Benchmark for Pb8MnFe2F24 (P21/c)

Volume: calculated: r2SCAN+U 14.71 Å³/atom | experiment: 14.78 Å³/atom (diffraction)